- Bi2Te3 [R3m]: optB88-vdW V/N 37.2 A^3/atom; vs experiment: Bi2Te3 (R-3m): volume 33.95 Å³/atom (diffraction)
- RuIn2 [P4/mmm]: HSE V/N 20.9 A^3/atom
- MgScS2 [R-3m]: HISS V/N 17.4 A^3/atom
- Sr2NBr [R3m]: r²SCAN V/N 24.6 A^3/atom; vs experiment: Sr2NBr (R-3m): volume 24.37 Å³/atom (diffraction)
- Ti6GaSb [Pm-3]: r²SCAN V/N 16.9 A^3/atom
- TaMoS3Te [P3m1], +2% biaxial strain in the (0001) plane: r2SCAN+D3(BJ) V/N 21.0 A^3/atom
- AlB2-type MnB2 [P6/mmm], uniaxial [1-100] strain of +1.5%: MACE-MPA-0 (machine-learned potential) V/N 7.2 A^3/atom; vs experiment: unstrained MnB2 (P6/mmm): volume 7.93 Å³/atom (diffraction)
- Sr2MgAu [R3m]: r²SCAN V/N 37.4 A^3/atom
- CsTlY2Se4 [P-6m2]: PET-OMAD-S (machine-learned potential) V/N 29.4 A^3/atom
- SrRuP [P4/nmm], biaxial ε∥ = -2.4%, (001) plane: r²SCAN V/N 23.7 A^3/atom
- ZrAlC2 [P4/mmm]: BEEF-vdW V/N 11.8 A^3/atom
- Sr2Au2PAs [P-6m2]: WC V/N 23.5 A^3/atom